First-principles data

GeSb₂Se₂Te₂ in R3m, #160 | rev-vdW-DF2 (remark: doubtful: the gap is so narrow that the bands may be crossed or inverted) | calculated energy band gap 0.08 eV
GeSn₃O₈ in P2/m, #10 | PBEsol+U | electron band mass 0.18 mₑ
wurtzite InAs in P63mc, +1% biaxial strain in the (0001) plane, other dimensions held | DFT (r2SCAN) | total energy per atom referenced to zero strain 2.278 meV/atom | direction-averaged in-plane stress σip (positive for tension) 1.345 GPa
SnSi₅C₆ in P3m1, #156, +2% [0001] uniaxial strain | DFT-PBE | cell length a 3.171 angstrom | cell length c 15.99 angstrom | volumetric mass density 3.950 g/cm3 | average distance from each atom to its closest neighbor 1.931 angstrom | shortest Sn–X distance (X in the first shell) 2.071 angstrom | distance from tin to the furthest atom in its first coordination sphere 2.258 angstrom
Gd₁₀RuAl₃ in P6₃/mmc, #194 | PBE+U | cell volume per atom 28.2 Å³ per atom
Sr₆PbSnO₂ in P4/mmm, #123, +1% [100] uniaxial strain | DFT (LDA) | total energy per atom referenced to zero strain 0.689 meV/atom | σ (uniaxial, tension positive) 0.927 GPa
Hg₃SeTe₂ in C222, #21 | Stillinger-Weber (force field) | cell volume per atom 29.6 Å³ per atom
Zr₅CuPb₃ in P6₃/mcm, #193, P = 2 GPa | DFT-PBEsol | density of states within about 0.4 eV of the Fermi energy 0.750 states/eV per atom
LiAu2PbSn2 in R3m | MACE-MPA-0 (machine-learned potential) | bulk modulus K 48 GPa
MgGeN₂ in R3m, #160 | DFT-PBE | calculated Eg (direct) 0.279 eV; vs experiment: MgGeN2 (Pna21): band gap = 4.28 eV (film, optical transmittance)
MnBi₂Te₄ in R3̄m, #166 | rev-vdW-DF2 | cell length a 4.316 angstrom | cell length c 41.12 angstrom | volumetric mass density 7.382 g/cm3 | average distance from each atom to its closest neighbor 2.994 angstrom; vs experiment: a = 4.334, c = 40.931 Å (room-temperature powder XRD)
Li₃Cr₂Zn₃ in P4mm, #99, +1.5% biaxial strain parallel to (001) | DFT-PBEsol | calculated energy band gap 0.00 eV
TiW₄ in C2/m, #12, -2.25% [010] uniaxial strain | DFT-PBE | cell volume per atom 16.0 Å³ per atom
SiGe in Ama2, +1.6% uniaxial strain along [100] | GW (G0W0@PBEsol) | calculated Eg (direct) 0.777 eV
Mn₂STe in R3m, #160, +0.75% shear, axes [0001] and [112̄0] | DFT-PBE | average distance from each atom to its closest neighbor 2.496 angstrom | shortest S–X distance (X in the first shell) 2.400 angstrom | distance from sulfur to the furthest atom in its first coordination sphere 2.488 angstrom
Rb₂PdTe₂ in Immm, #71, +1.5% biaxial strain parallel to (001) | PET-OMat-S (machine-learned potential) | total energy per atom referenced to zero strain 2.881 meV/atom | direction-averaged in-plane stress σip (positive for tension) 0.824 GPa